Calculated properties

Crystal & Symmetry & measured & Functional & Formation energy [eV/atom] \\
\hline
aluminum silicide (Al3Si2) & R-3m, #166 & - & r2SCAN meta-GGA & 0.26 \\
Bi3Ge3LaS9Se3 & Cc, #9 & - & r2SCAN meta-GGA & -0.67 \\
Bi3Sb & Im-3m & - & r2SCAN+rVV10 & 0.06 \\
strontium tantalum nitride (SrTa2N4) & P63, #173 & - & HSE06 hybrid DFT & -1.17 \\
intermetallic NaBi2 & P6/mmm, #191 & - & r2SCAN+rVV10 & -0.18 \\
palladium oxide (PdO2) & Pa-3, #205 & - & r2SCAN+rVV10 & -0.45 \\
zirconium germanide (Zr2Ge) & I4/mcm, #140 & - & r2SCAN meta-GGA & -0.81 \\
Li2NO15Sb8ScZr & C2, #5 & - & r2SCAN+rVV10 & -1.88 \\
barium hafnium selenide (BaHfSe3) & Pbca, #61 & - & r2SCAN+rVV10 & -1.91 \\
barium lanthanum rhenium nitride (BaLaRe2N6) & P4/mmm, #123 & - & r2SCAN meta-GGA & -0.72 \\
CdZnSe2 & I-42d & - & r2SCAN+rVV10 & -0.77 \\
titanium tungsten oxide (TiW3O8) & P63mc, #186 & - & r2SCANh & -2.30 \\
ordered InAs0.25P0.75 & I-42m, #121 & - & r2SCAN+rVV10 & -0.35 \\
Na4Al4Ge12Si7 & P-43n & - & r2SCAN meta-GGA & -0.02 \\
intermetallic TaMoRe2 & Fm-3m, #225 & - & r2SCAN meta-GGA & -0.18 \\
O2SY2 & P63/mmc, #194 & - & r2SCAN meta-GGA & -3.50 \\
lanthanum ruthenium chloride (La4Ru2Cl) & R-3m, #166 & - & r2SCAN+rVV10 & -0.76 \\
hafnium tin sulfide (HfSnS2) & P63/mmc, #194 & - & r2SCAN+rVV10 & -1.20 \\
MgZnO2 & Pmc21 & - & HSE06 hybrid DFT & -2.13 \\
HfNb2ON4 & Cmc21 & - & r2SCAN meta-GGA & -1.69 \\
thallium molybdenum fluoride (Tl3MoF6) & I4/m, #87 & - & r2SCAN meta-GGA & -2.21 \\
bismuth tantalum oxide (BiTaO4) & C2/c, #15 & - & HSE06 hybrid DFT & -2.25 \\
ScZrTa2N4 & P-3m1 & - & r2SCAN meta-GGA & -1.68 \\
ordered AgIn0.5Al0.5O2 & P-3m1, #164 & - & HSE06 hybrid DFT & -1.45 \\
intermetallic Rb3Au3Zn4 & P-3m1, #164 & - & DFT-LDA & -0.15 \\
lutetium magnesium gallium oxide (LuMgGaO4) & R3m, #160 & - & r2SCAN meta-GGA & -2.96 \\
LuO4P & P6222, #180 & LuO4P (I41/amd): formation enthalpy = -1956 kJ/mol (powder, 298.15 K, oxide-melt solution calorimetry) & r2SCAN meta-GGA & -3.19 \\
titanium tantalum oxide (TiTaO4) & P21/c, #14 & - & r2SCAN+U & -3.23 \\
O4SV & Cmcm, #63 & - & r2SCAN meta-GGA & -1.80 \\
intermetallic Ir2Pt4InSn & P4/mmm, #123 & - & r2SCAN meta-GGA & -0.23 \\
intermetallic RuGaAl & I4mm, #107 & - & r2SCAN meta-GGA & -0.58 \\
magnesium cadmium arsenide (MgCd2As2) & Ibca, #73 & - & r2SCAN meta-GGA & -0.37 \\